DFT results

formula; space group; functional; result; experimental value
hexagonal Nb7Fe3B8; P6/mmm; DFT (PBE); "largest atomic moment 1.80 μB; size of the spin polarisation at Fermi level 6 %"; -
triclinic Be4Cl3F5; P1; HSE06 hybrid DFT; calculated least direct gap 8.06 eV; -
trigonal Ti3Co4SnSi2; P3m1; r2SCAN meta-GGA; "density 6.66 g/cm³; energy above competing phases 42 meV/atom; cohesive energy 5.14 eV/atom"; -
CuCoF6; P-31c; r2SCAN+U; formation energy -1.89 eV per atom; -
orthorhombic SrYMn2O6; Pmc21; r2SCAN meta-GGA; "largest atomic moment 2.97 μB; magnetisation 0.74 T; size of the spin polarisation at Fermi level 100 %; lead of parallel spins over the best other order 29 meV per magnetic atom"; -
trigonal BaMg2N2; P-3m1; derived from diffusion Monte Carlo on cohesion (with LDA's fixed nodes, against r2SCAN); lowering of the cohesive energy by diffusion Monte Carlo 0.13 eV per atom; -
orthorhombic KNa2VO4; Pmn21; DFT (PBE); "density 2.50 g/cm³; energy above competing phases -10 meV/atom; cohesive energy 4.80 eV/atom"; -
tetragonal Y4UIr; P4/mcc; DFT (PBE); formation energy -0.14 eV per atom; -
YbTe; F-43m; DFT (PBE); volume 44.4 Å³ per atom; YbTe (Fm-3m): volume = 32.31 Å³/atom (diffraction)
cubic Ac3Cu3Sb4; I-43d; r2SCAN meta-GGA; volume 26.2 Å³ per atom; -
rhombohedral Mg2Cd2SeS3; R-3m; HSE06 hybrid DFT; calculated band gap 1.29 eV; -
tetragonal HgZn3S4; I-42m; r2SCAN meta-GGA; "density 5.19 g/cm³; energy above competing phases 18 meV/atom; cohesive energy 2.85 eV/atom"; -
Cs2HgPdF6; Fm-3m; HSE06 hybrid DFT; formation energy -2.04 eV per atom; -
rhombohedral Ba3Dy4O9; R-3c; r2SCAN meta-GGA; volume 17.0 Å³ per atom; Ba3Dy4O9 (R3): volume = 17.13 Å³/atom (diffraction)
tetragonal URhPtSi2; P4/nmm; r2SCAN meta-GGA; volume 17.0 Å³ per atom; -
monoclinic La2FeAlO6; P21/c; r2SCAN+U; calculated band gap 2.71 eV; -